Calculated properties

[r2SCAN] Mo2WS9 in P-3m1, trigonal: electronic density of states near the Fermi level (within about 0.4 eV) = 0.645 states/eV per atom
[PBE] Sc2RuFeO6 in R3, rhombohedral (remark: doubtful): spin polarization near the Fermi level = 45.68 %
[MACE-MPA-0 (machine-learned potential)] NaLaZr2O6 in Cm, monoclinic: heat of formation = -3.27 eV per atom
[rSCAN] TiSeTe, two-dimensional structure, uniaxially strained by +2% along a shortest lattice vector (remark: doubtful): workfunction = 5.18 eV
[HSE06@PBE] PbSi2N4 in Pm, monoclinic, external pressure of 10 GPa: calculated E_gap = 1.78 eV
[PBEsol] AuNaTe4 in P2/c (remark: doubtful: the gap is so narrow that the bands may be inverted): conduction-band effective mass = 0.27 m₀
[r2SCAN] YInO3 in R32, rhombohedral (remark: without LO-TO splitting): maximum zone-center phonon frequency (no LO-TO splitting) = 592 1/cm; vs lab value: YInO3 (P63cm): highest zone-centre phonon = 611 cm⁻¹ (powder, 295 K, Raman)
[PBE] WC-type MoN in P-6m2, +3% biaxial strain in the (0001) plane, other dimensions held: electronic density of states near the Fermi level (within about 0.2 eV) = 0.614 states/eV per atom, mean magnitude of the group velocity on the Fermi surface = 5.617 10⁵ m/s, strain energy Es = 40.81 meV/atom, average in-plane stress (tensile positive) = 19.63 GPa
[PBEsol] ZrNi4Zn in F-43m, cubic, (110) biaxial strain, ε = +0.8%: calculated E_gap = 0.00 eV
[PBE] CoCu in P-6m2, hexagonal, (10-10) biaxial strain, ε = +1.5%: magnetic moment per atom = 0.82 μ_B/atom
[vdW-DF-cx] ZnGeN2 in P-6m2 (remark: doubtful): electronic density of states near the Fermi level (within about 0.2 eV) = 0.331 states/eV per atom
[PBEsol] Ga3AlAs3Bi in Pm: avg. NN distance at the Bi site (4 neighbors) = 2.647 Å